Calculated properties

formula	space group	system	method	result	observed
scandium zirconium titanium arsenide (ScZrTi₂As₂)	#107	-	LAK	average DOS within approximately ±0.2 eV of the Fermi level 0.635 states/eV per atom	-
SrCaF2Br2	P-1	-	DFT-r2SCAN	density 3.474 g/cc; average nearest-neighbor distance 2.496 Å; unit cell dimension a 7.089 Å; lattice parameter b 7.272 Å; c-axis length 7.298 Å; ⟨d_NN⟩ (F site, 3-fold coordination) 2.316 Å	-
Ca₂CuO₂Br	#166	-	DFT-PBEsol	K_0 63 GPa	-
V4Ni	C2/m	+3% biaxial strain in the (001) plane	MS-B86bl	average DOS within approximately ±0.2 eV of the Fermi level 1.014 states/eV per atom	-
AgMnInTe3	P1	-3% biaxial strain in the (100) plane	r2SCANh	net magnetic moment μ 0.00 Bohr magnetons per atom	-
SrLaZnIn intermetallic	#216	-	DFT-r2SCAN	average DOS within approximately ±0.2 eV of the Fermi level 0.566 states/eV per atom; mean carrier speed at the Fermi energy 3.769 10⁵ m/s; direction-averaged ω_p 2.653 eV; ⟨ρλ⟩ (orientational average) 33.47 10⁻¹⁶ Ω m²	-
Ca4PbTeSe4	I4/m	-	PET-OMAD-S (machine-learned potential)	lowest zone-center optical phonon frequency (negative if imaginary) 46.33 cm^-1	-
RuSn2	I4/mcm	-	DFT-r2SCAN	volume per atom 19.6 Å³ per atom	volume 19.37 Å³/atom (diffraction)